DFT results

Formula & Symmetry & System & Functional & Remark & Result & experiment \\
\hline
trigonal In4S2SeTe & P3m1 & - & DFT-LDA & - & isotropic shear modulus μ (Hill approximation) 16.62 GPa; VRH-averaged elastic modulus E 42.85 GPa; C11 70.07 GPa; C12 26.19 GPa; C13 20.27 GPa & - \\
rhombohedral Co2OS & R3m & - & PET-OMat-S (machine-learned potential) & doubtful: it relaxed to a cell whose proportions differ from the given one's by over 8%; without LO-TO splitting & maximum zone-center phonon frequency (no LO-TO splitting) 400 cm⁻¹ & - \\
2H-SiC & P63mc & - & DFT (PBEsol) & - & ρ 3.214 g/cc; average nearest-neighbor distance 1.884 Å; length of lattice vector a 3.078 Å; unit cell dimension c 5.050 Å; average of the 4 shortest interatomic distances from the C site 1.888 Å & density = 3.2 g/cm³ (2H wurtzite, single crystal, X-ray density, X-ray diffraction), a = 3.08, c = 5.05 Å (2H (wurtzite)) \\
rhombohedral Li2NbO6Ta & R-3 & +0.8% equibiaxial strain in (0001) & MACE-MPA-0 (machine-learned potential) & - & strain energy per atom 1.084 meV atom⁻¹; average in-plane stress (tensile positive) 1.951 GPa & - \\
tetragonal Cd4O4SbY & P4/mmm & - & DFT (PBE) & - & cell volume per atom 18.5 Å3/atom & - \\
hexagonal CGa2O & P-6m2 & - & MACE-MPA-0 (machine-learned potential) & - & isotropic shear modulus μ (Hill approximation) 53.60 GPa; VRH-averaged elastic modulus E 145.0 GPa; C11 222.5 GPa; C12 143.6 GPa; C13 132.7 GPa; C33 210.1 GPa & - \\
cubic strontium titanium trioxide & - & - & PBE0 & - & calculated electronic band gap 3.98 eV & band gap = 3.3 eV (perovskite) \\
Ba3SrSn4O12 & Pmm2 & -1.2% uniaxial strain along [100] & MACE-MPA-0 (machine-learned potential) & - & cell volume per atom 14.4 Å3/atom & - \\
cubic Fe4HfY & F-43m & - & DFT (PBEsol) & - & cell volume per atom 14.5 Å3/atom & - \\
C1b MnNiSb & - & uniaxial strain ∥ [001]: -1.2% & DFT (PBEsol) & - & ρ 7.979 g/cc; average nearest-neighbor distance 2.515 Å; shortest Mn–X distance (X in the first shell) 2.515 Å; maximum distance from Mn to its first-shell neighbors 2.515 Å; average transverse strain 0.410 % & unstrained MnNiSb (C1_b half-Heusler, F-43m): density = 7530 kg/m³, or 7.53 g/cm³ \\
rhombohedral AlGaSb2 & R3m & - & DFT (PBEsol) & - & cell volume per atom 29.0 Å3/atom & - \\
ClMnPZn & - & nanosheet & DFT (r2SCAN) & not the ground state & net magnetization 1.25 μB/atom & - \\